Computed values

| Compound | Space group | Case | Functional | Remark | Result | lab value |
|---|---|---|---|---|---|---|
| wurtzite gallium monoarsenide | - | (11-20) biaxial strain, ε = +3% | PET-OMAD-S+D3(BJ) (machine-learned potential) | - | atomic volume 22.9 Å^3/atom | unstrained GaAs (F-43m): volume 22.59 Å³/atom (diffraction) |
| NaLi2VO4 | I-42m | - | DFT-r2SCAN | - | hole conductivity effective mass (directional harmonic mean) 3.360 m₀ | - |
| LuScTi4Co6 | I4/mmm | under 7.5 GPa | MACE-MPA-0 (machine-learned potential) | - | frequency of the lowest Γ-point optical mode (negative values denote imaginary frequencies) 81.88 cm⁻¹ | - |
| V2Cu3Zn | P4/mmm | - | DFT-r2SCAN | - | density of states N(E) averaged over approximately EF ± 0.2 eV 0.832 states/eV per atom; directionally averaged bare plasma frequency 5.764 eV; Drude ħω_p (ab-plane component) 6.499 eV; ωp ∥ c 3.897 eV; direction-averaged ρλ 7.049 10⁻¹⁶ Ω m²; in-plane ρ0 × λ (⊥ c) 5.596 10⁻¹⁶ Ω m² | - |
| RbBrCl2 | R-3m | - | PET-MAD-S 1.6 (machine-learned potential) | - | isotropic shear modulus μ (Hill approximation) 6.40 GPa; E_VRH 16.57 GPa; C11 22.67 GPa; C12 10.89 GPa; C13 4.88 GPa; C33 34.01 GPa | - |
| AsSCl | P3m1 | using the SbSCl cell parameters | PET-MAD-S 1.6+D3(BJ) (machine-learned potential) | - | frequency of the lowest Γ-point optical mode (negative values denote imaginary frequencies) -70.84 cm⁻¹ | - |
| KRb2CuO2 | I4/mmm | - | DFT-PBEsol | - | B0 31 GPa | - |
| C54 TiSi2 | Fddd | - | HISS | - | atomic volume 13.7 Å^3/atom | volume 14.14 Å³/atom (diffraction) |
| Ta3Ti2 | I4/mmm | - | mBEEF | - | computed Eg 0.00 eV | - |
| wurtzite boron monophosphide | - | -1.2% uniaxial deformation along [0001] | DFT-r2SCAN | - | computed minimum direct energy gap 2.827 eV | BP (F-43m): smallest direct gap 4.25 eV (film, photo- and electroreflectance) |
| LiTaOsPb | F-43m | - | MS0 | - | electron effective mass 0.46 m₀ | - |
| phosphorus(III) chloride (PCl3) | P-1 | - | PET-OMAD-S+D3(BJ) (machine-learned potential) | - | isotropic shear modulus μ (Hill approximation) 4.35 GPa; E_VRH 11.01 GPa; ν_VRH 0.265 | - |
| CdZnGe2Bi4 | I-4 | -3% biaxial strain in the (001) plane | DFT-PBEsol | - | frequency of the lowest Γ-point optical mode (negative values denote imaginary frequencies) 15.28 cm⁻¹ | - |
| TaRuCoZn | F-43m | - | DFT-r2SCAN | - | atomic volume 13.6 Å^3/atom | - |
| GaAlNP | R3m | +0.5% biaxial strain in the (0001) plane | DFT-PBEsol | - | energy relative to the unstrained structure 0.503 meV/atom; average in-plane stress (tensile positive) 1.068 GPa | - |
| HfMoSn2S8 | C2/m | +1.5% (010) biaxial strain, out-of-plane dimension fixed | DFT-r2SCAN | - | frequency of the lowest Γ-point optical mode (negative values denote imaginary frequencies) -101.3 cm⁻¹ | - |
| LaCuIn3 | Fmm2 | - | r2SCAN+SOC | - | computed Eg 0.00 eV | - |
| Na2La2Se3S | Cm | - | DFT-PBEsol | - | mean high-frequency relative permittivity 5.905; direction-averaged n(0) 2.430 | - |
| Co2B | I4/mcm | +1.6% biaxial strain in the (001) plane, other dimensions held | DFT-r2SCAN | - | density of states N(E) averaged over approximately EF ± 0.2 eV 0.517 states/eV per atom; spin polarization ratio near the Fermi energy -58.60 %; largest atomic spin magnetic moment 1.476 Bohr magnetons; energy relative to the unstrained structure 8.898 meV/atom; average in-plane stress (tensile positive) 9.845 GPa | unstrained Co2B (tetragonal I4/mcm): ordered moment 0.76 μB (for Co, magnetization) |
| Zr2AuGa | P4/mmm | - | PET-OMat-S (machine-learned potential) | without LO-TO splitting | maximum zone-center phonon frequency (no LO-TO splitting) 202 cm⁻¹ | - |
| CsRbTe | F-43m | - | DFT-r2SCAN | without LO-TO splitting | maximum zone-center phonon frequency (no LO-TO splitting) 77 cm⁻¹ | - |
| BaPd2Si | R-3m | using the BaPd2Ga cell parameters | DFT-PBEsol | - | room-temperature resistivity 18.9 μΩ cm | - |
| Heusler Co2MnSb | - | - | r2SCAN+rVV10 | - | density of states N(E) averaged over approximately EF ± 0.2 eV 0.195 states/eV per atom; mean magnitude of the group velocity on the Fermi surface 8.211 10⁵ m/s; spin polarization ratio near the Fermi energy 99.76 %; largest atomic spin magnetic moment 3.637 Bohr magnetons | - |
| PtTe5 | P2/m | shear strain of +2.25% between the [010] and [100] directions | r2SCAN+SOC | - | density of states N(E) averaged over approximately EF ± 0.2 eV 0.232 states/eV per atom; energy relative to the unstrained structure 1.559 meV/atom; shear stress τ 0.732 GPa | - |
| HfRu2Si2 | I4/mmm | using the HfNi2Si2 cell parameters | DFT-HSE06 | - | computed Eg 0.00 eV | - |
| YSc4InN6 | Pm | - | DFT-HSE06 | - | largest normal-mode wavenumber at the simulation cell's Brillouin-zone center 661.6 cm⁻¹; ΔE_mix vs. P2/m Sc5InN6 and P2/m Y5InN6 27.08 meV/atom | - |
| Sc2Au2ZnCu | I4/mmm | - | PET-MAD-S 1.6 (machine-learned potential) | - | B0 105 GPa | - |
| MgTiIrAl | F-43m | +2.4% (001) biaxial strain, out-of-plane dimension fixed | r2SCAN0 | - | computed Eg 2.27 eV | - |
| L12 titanium trialuminide | Pm-3m | - | DFT-r2SCAN | - | density of states N(E) averaged over approximately EF ± 0.2 eV 0.558 states/eV per atom; mean magnitude of the group velocity on the Fermi surface 5.277 10⁵ m/s | - |
| GaAlTeSSe | P1 | - | DFT (LDA) | - | electron effective mass 0.29 m₀ | - |
| Ni2AuGa | Fm-3m | - | DFT-r2SCAN | - | density 12.25 g/cc; average distance from each atom to its closest neighbor 2.567 Å; a 5.927 Å; average nearest-neighbor distance at the 8-coordinate Ga site 2.567 Å | - |
| GeSi2 | Imma | +1% uniaxial strain along [010] | PET-OMat-S (machine-learned potential) | - | mean κ_lat (T = 300 K) 47.86 W/(m K); mean phonon thermal conductivity κph at 300 K, excluding phonon-isotope scattering 53.68 W/(m K) | - |